First-principles data

Crystal & Space group & Method & Refraction index & Refractive index anisotropy (Δn) & experiment \\
\hline
La$_2$WO$_6$ & Ccce & r2SCAN, of the electrons alone, at long wavelengths & 2.016 & 0.002 & - \\
AgGaGeSe$_4$ & I$\bar{4}$ & r2SCAN, of the electrons alone, at long wavelengths & 2.665 & 0.030 & - \\
TaO2(OCN) & Pc & r2SCAN, of the electrons alone & 1.957 & 0.312 & - \\
LaHI$_2$ & P6$_3$/mmc & r2SCAN, of the electrons alone & 2.184 & 0.202 & - \\
NaSi$_2$BO$_6$ & I4$_1$/a & r2SCAN, of the electrons alone, at long wavelengths & 1.546 & 0.009 & - \\
CaSnO3 & Pnma & r2SCAN, of the electrons alone, at long wavelengths & 1.984 & 0.011 & - \\
CaCd(SeCN)$_4$ & C2 & r2SCAN, of the electrons alone, at long wavelengths & 1.895 & 0.101 & - \\
Rb2GeF6 & P-3m1 & r2SCAN, of the electrons alone, at long wavelengths & 1.439 & 0.015 & Rb2GeF6 (phase not stated): refractive index = 1.3961 (at 589 nm, middle principal value) \\
K$_3$Y(BO$_3$)$_2$ & Pnnm & r2SCAN, of the electrons alone, at long wavelengths & 1.643 & 0.077 & - \\
NaMgP & P4/nmm & r2SCAN, of the electrons alone & 2.434 & 0.216 & - \\
AsCsO6W & P312 & r2SCAN, of the electrons alone, at long wavelengths & 1.862 & 0.361 & - \\
HgHfF6 & R-3 & r2SCAN, of the electrons alone, at long wavelengths & 1.551 & 0.041 & - \\
Rb$_2$Pb$_2$Si$_4$O$_{11}$ & P$\bar{1}$ & r2SCAN, of the electrons alone, at long wavelengths & 1.700 & 0.088 & - \\
LiHgSbS$_3$ & Cc & r2SCAN, of the electrons alone & 2.762 & 0.151 & - \\
SmTaO$_4$ & C2/c & r2SCAN, of the electrons alone, at long wavelengths & 2.073 & 0.108 & - \\
rock-salt CaO & Fm$\bar{3}$m & r2SCAN, of the electrons alone, at long wavelengths & 1.877 & 0.000 & refractive index = 1.837 (at 600 nm) \\
Zn$_3$In$_2$O$_6$ & R3m & r2SCAN, of the electrons alone, at long wavelengths & 2.113 & 0.019 & - \\
Ga$_2$Te$_3$ & Cc & r2SCAN, of the electrons alone, at long wavelengths & 3.104 & 0.156 & - \\
KIO$_3$ & Pna2$_1$ & r2SCAN, of the electrons alone, at long wavelengths & 1.804 & 0.091 & KIO3 (monoclinic): refractive index = 1.7 (single crystal, at 589 nm, least principal value) \\
Nd$_2$TiN$_2$S$_2$ & Fmm2 & r2SCAN, of the electrons alone, at long wavelengths & 3.071 & 0.282 & - \\
TiPN$_3$ & Cc & r2SCAN, of the electrons alone, at long wavelengths & 2.512 & 0.368 & - \\
RbLiF2 & I-42d & r2SCAN, of the electrons alone, at long wavelengths & 1.430 & 0.004 & - \\
Ra$_2$YSbO$_6$ & Fm$\bar{3}$m & r2SCAN, of the electrons alone, at long wavelengths & 2.010 & 0.000 & - \\
vuagnatite (CaAlSiO$_4$(OH)) & - & r2SCAN, of the electrons alone, at long wavelengths & 1.730 & 0.022 & - \\